Calculated properties

With DFT-LDA, we obtain for Ge_Sc in tetragonal Li5ScN2Te (P4/mmm, tetragonal) (1 out of 4) (remark: doubtful) a density of states within about 0.4 eV of the Fermi level of 0.106 states/eV per atom. Calculations on hexagonal MoNbTe4 (P-6m2, hexagonal) with DFT (r2SCAN) yield a density of states within about 0.4 eV of the Fermi level of 0.441 states/eV per atom. With DFT (PBEsol), we obtain for Ta3Al5 (Pmmm) a density of states within about 0.4 eV of the Fermi level of 0.486 states/eV per atom. With DFT (PBE), we obtain for neutral Si_Pt in orthorhombic PtPdSi2 (Pmn21, orthorhombic) (biaxial ε∥ = +1.6%, (001) plane in the ordered lattice's basis, cell size 32 atoms) a density of states within about 0.4 eV of the Fermi level of 0.288 states/eV per atom. With DFT (PBE), we obtain for Ag (Fm-3m) a density of states within about 0.4 eV of the Fermi level of 0.301 states/eV per atom, a shear modulus (Hill average) of 27.46 GPa, a Young's modulus (Hill average) of 74.84 GPa, an elastic constant C11 of 110.5 GPa, an elastic constant C12 of 80.86 GPa and an elastic constant C44 of 41.43 GPa. Experiment gives Ag (Fm-3m) a shear modulus of 29.5 GPa, a Young's modulus of 83 GPa (fcc), a C11 of 122.2 GPa (single crystal), a C12 of 92 GPa (cubic, 298 K) and a C44 of 45.4 GPa (fcc, single crystal, 298 K, adiabatic). Calculations on Mn_Co (4-fold site) in orthorhombic FeCo2O4 (Imma, orthorhombic) (25% Mn-doped) with DFT (PBEsol) yield a density of states within about 0.4 eV of the Fermi level of 0.633 states/eV per atom, a spin polarisation near the Fermi level of -64.54 %, a net spin moment of the cell of 10 μB and a largest spin moment on one atom of 3.502 μB. With DFT-LDA, we obtain for neutral F_i in rhombohedral Si2CGe (R3m, rhombohedral) (28 atoms/cell) a density of states within about 0.4 eV of the Fermi level of 0.183 states/eV per atom. With DFT (r2SCAN), we obtain for neutral V_Si (next to 3 Co and 1 Ni) in orthorhombic Co3NiSi8 (Cmmm, orthorhombic) (24 atoms/cell) a density of states within about 0.4 eV of the Fermi level of 0.340 states/eV per atom.